Calculated properties

CuSiO3 (space group Pmma, No. 51) | PBEsol+SOC (remark: not the ground state) | largest single-site spin moment (m_max): 0.635 μ_B | magnitude of the largest atomic orbital magnetic moment: 0.064 μ_B
Fe2Co3Ge (space group P-3m1, No. 164), neutral Ge vacancy, 36-atom cell | r2SCAN+rVV10 | largest single-site spin moment (m_max): 3.079 μ_B
MgCd2S3, (10-10) film, about 10 Å thick ({211} on the underlying cubic axes), with Mn for the outermost Cd | DFT (LDA) | largest single-site spin moment (m_max): 4.033 μ_B
Cs2VF4(100) surface (space group I4/mmm, No. 139), 4.2 Å film | r2SCAN+D3(BJ)-ATM (remark: not the ground state) | largest single-site spin moment (m_max): 2.378 μ_B
Cu2CoCrO4 (space group C2/m, No. 12) | GAM | largest single-site spin moment (m_max): 2.906 μ_B
TiMnTe4 (space group P-3m1, No. 164), Nb substituting for Ti, 1 in 4 | HSEsol | largest single-site spin moment (m_max): 3.942 μ_B
Ba2Fe2OSe2F2 (space group I4/mmm), (100) surface, 4.1 Å film | DFT (r2SCAN) | largest single-site spin moment (m_max): 3.382 μ_B
K4Na2AsBi (space group P-6m2), S substituting for As, 1 in 4 | hybrid DFT (HSE06) | largest single-site spin moment (m_max): 0.011 μ_B
NiBi2F8 (space group C2/m, No. 12), sheet, 1 layer | rVV10 (remark: not the ground state) | largest single-site spin moment (m_max): 1.682 μ_B
Zn2SiO4 (space group R-3, No. 148), Sb substituting for Zn (site 2 of 2), 1 in 12 | TASK (remark: doubtful: differences from other cells or methods may come from unequal k-meshes, smearings or other settings) | largest single-site spin moment (m_max): 0.341 μ_B
M-GdTaO4(010) surface, 16.5 Å film | EV93 | largest single-site spin moment (m_max): 6.757 μ_B
MoCr (space group Fd-3m), (001) surface, 12.0 Å film | hybrid DFT (HSE06) (remark: doubtful) | largest single-site spin moment (m_max): 3.418 μ_B
ScCo(110) surface (space group Pm-3m, No. 221), 6.5 Å film | hybrid DFT (HSE06) | largest single-site spin moment (m_max): 1.664 μ_B
Mg2CuAs2O8 (space group P-1, No. 2) | r2SCAN+D3(BJ)-ATM | largest single-site spin moment (m_max): 0.701 μ_B
UPd2S4 (space group C2/c, No. 15), P substituting for S, 1 in 16 | DFT (LDA) | largest single-site spin moment (m_max): 1.566 μ_B
Cu3Nb2O8 (space group P-1, No. 2) | DFT (r2SCAN) (remark: not the ground state) | largest single-site spin moment (m_max): 0.681 μ_B; vs measured: ordered moment = 0.89 μB (for Cu, the larger of two copper sites' moments, at 1.6 K, by neutron diffraction, on a powder)
MgEr2(001) surface (space group I4/mmm, No. 139), 6.6 Å film | DFT-PBEsol | largest single-site spin moment (m_max): 2.315 μ_B
CuAlF6 (space group R-3) | LDA+U | largest single-site spin moment (m_max): 1.124 μ_B
Fr2PdBr6 (space group Fm-3m, No. 225), neutral Fr vacancy, 36-atom cell | SCAN+rVV10 | largest single-site spin moment (m_max): 0.038 μ_B
FeMoO4Cl (space group P4/nmm, No. 129), sheet, 2 layers | TASK (remark: not the ground state) | largest single-site spin moment (m_max): 4.183 μ_B
Ba2CuP2O8 (space group C2/m, No. 12) | hybrid DFT (HSE06) (remark: not the ground state) | largest single-site spin moment (m_max): 0.771 μ_B
BaMnS2O8 (space group P321, No. 150) | r2SCAN+rVV10 | largest single-site spin moment (m_max): 4.433 μ_B
USiO4 (space group I41/a) | MVS | largest single-site spin moment (m_max): 2.001 μ_B
VGaO3(110) surface (space group Cmcm, No. 63), 9.0 Å film | LDA+U (remark: not the ground state) | largest single-site spin moment (m_max): 1.842 μ_B
CsEuS2 (space group R-3m) | hybrid DFT (HSE06) | largest single-site spin moment (m_max): 6.009 μ_B
NaMn3O6(010) surface (space group C2/m, No. 12), 8.4 Å film | hybrid DFT (HSE06) | largest single-site spin moment (m_max): 3.360 μ_B
KSr2RuO5(100) surface (space group Immm, No. 71), 7.7 Å film | HISS (remark: not the ground state) | largest single-site spin moment (m_max): 1.876 μ_B
CsNiBr3 (space group P63/mmc), (11-20) surface, 14.8 Å film | DFT (LDA) | largest single-site spin moment (m_max): 1.339 μ_B
SrTiVO5 (space group C2/c, No. 15), neutral antisite Ti on the vanadium sublattice, 32-atom cell | DFT-PBEsol (remark: doubtful: differences from other cells or methods may come from unequal k-meshes, smearings or other settings) | largest single-site spin moment (m_max): 0.504 μ_B
VSnS4(001) surface (space group P21/c, No. 14), 12.4 Å film | HSE12 | largest single-site spin moment (m_max): 1.773 μ_B
KMnCl3 (space group P4/mbm, No. 127) | DFT-PBEsol (remark: not the ground state) | largest single-site spin moment (m_max): 4.441 μ_B; vs measured: KMnCl3 (β, Pnma): ordered moment = 3.78 μB (for Mn, spiral magnetic structure)
Sn2NiF6 (space group P-3), (10-10) surface, 10.1 Å film | hybrid DFT (HSE06) | largest single-site spin moment (m_max): 1.779 μ_B